In4Al3As6Sb in R3m by r2SCAN → harmonic average of the effective mass of holes over crystal directions 0.183 m_0
TaRuGe in P-6m2 by HSE06 → ΔE_f -0.49 eV per atom
Au4Ag3CdIn in P-1, P-1 configuration, 100% heteroatomic pairs by r2SCAN → ΔE_f -0.14 eV per atom
SrMgPt4Sn2 in R-3m by r2SCAN → cell volume per atom 20.2 Å³ per atom
PbB2F8 in P-3m1 by r²SCAN+rVV10 → electron band mass 0.84 m_0
Mn2Rh3Sb in P-3m1 by PET-OMat-S (machine-learned potential) → cell volume per atom 15.2 Å³ per atom
Ga4Al3As7 in R3, under 2 GPa pressure by SOGGA → electron band mass 0.33 m_0
Li2Ge2S3 in C2/m by r2SCAN → median of the energy distribution of optical transitions 3.723 eV
C6H5IN2 in P-1 by r²SCAN+D3(BJ) → calculated min. direct gap 1.510 eV
simple cubic BaBiO3 by LAK → calculated band gap E_g 0.00 eV
Ba2SrHgO4 in P2/m by PBEsol (remark: without LO-TO splitting) → maximum zone-center phonon frequency (no LO-TO splitting) 450 cm-1
C5H4F2OS2 in C2/c by LDA → calculated min. direct gap 3.279 eV
Ag4Y3SbO4S4 in I4mm by r2SCAN → ΔE_f -1.82 eV per atom
3R-AgGaO2 by HSE06 → calculated min. direct gap 3.457 eV; vs experiment: AgGaO2 (Pna21): band gap 2.2 eV (powder)
HfZr4Hg in P4/mmm by PBEsol → K_0 104 GPa
Al5GaP5As in Pmm2 by r2SCAN → ΔE_f -0.69 eV per atom
MnFe2Pt in I-4m2, with the lattice vectors of MoFe2Pt by r2SCAN → total magnetic moment per atom 2.54 μB/atom
KTi2NbO6 in C2/m by r2SCAN → harmonic average of the effective mass of holes over crystal directions 2.172 m_0
paratellurite (TeO2) by HSE06 → threshold energy for strong absorption (10 per micrometer) 4.640 eV, reflectance (589 nm) 13.35 %, index of refraction n for 589 nm light 2.151, extinction coefficient k at 589 nm 0.000, index of refraction n for 193 nm light 1.987, extinction coefficient k at 193 nm 1.163; vs experiment: refractive index 2.26 (at 633 nm)
KFeO3 in Pm-3m, spins parallel by mBEEF → DOS within ~0.4 eV of E_F 0.388 states/eV per atom, spin polarization ratio near the Fermi energy -57.28 %, maximum local spin moment 2.946 Bohr magnetons
LuScTa2O8 in P2, -0.75% (100) biaxial strain by r2SCAN (remark: doubtful) → harmonic average of the effective mass of holes over crystal directions 2.268 m_0
CaZrTi2O7 in C2 by r2SCAN → calculated band gap E_g 4.15 eV
TaPd6Al in P4/mmm, +2% axial strain along [001] at fixed cross-section by PBEsol → DOS within ~0.2 eV of E_F 0.119 states/eV per atom, strain energy 5.327 meV per atom, uniaxial stress (tension positive) 5.795 GPa
Ge2Hg2STe3 in P4/mmm by r2SCAN → ρ_calc 7.516 g/cc, ⟨d_NN⟩ 2.716 Å, lattice parameter a 4.223 Å, unit-cell parameter c 11.91 Å, average nearest-neighbor distance at the 6-coordinate Hg site 2.983 Å
FeZnPb2O6 in R3, +3% [0001] uniaxial strain by PBEsol → total magnetic moment per atom 0.41 μB/atom
Rb2KAg3Sb2 in R-3m by r2SCAN → cell volume per atom 33.4 Å³ per atom
La6As2SbBi3 in C2/m, +1% (010) biaxial strain by optB88-vdW → DOS within ~0.4 eV of E_F 0.220 states/eV per atom
PbHgSe2 in P4/mmm, with the lattice vectors of PbHgTe2 by HSE06 → DOS within ~0.2 eV of E_F 0.331 states/eV per atom
NbCo3Te4 in P-43m by SG4 → frequency of the lowest Γ-point optical mode (negative values denote imaginary frequencies) 60.13 cm-1
CdSc4Sb4Se in R3m by PET-MAD-S 1.6 (machine-learned potential) → isotropic shear modulus μ (Hill approximation) 7.80 GPa, VRH Young's modulus 22.17 GPa, elastic stiffness constant C11 57.87 GPa, elastic stiffness constant C12 39.03 GPa, elastic stiffness constant C13 40.14 GPa, elastic stiffness constant C33 66.65 GPa
Li3AuTe2 in I4132 by HSE06 → calculated band gap E_g 2.33 eV
L12 Pd3Sn in Pm-3m by PBEsol → speed of sound (longitudinal, polycrystalline) 4.814 km/s, transverse wave speed c_T in a polycrystalline solid 2.408 km/s, Debye temperature from elastic constants 321.1 K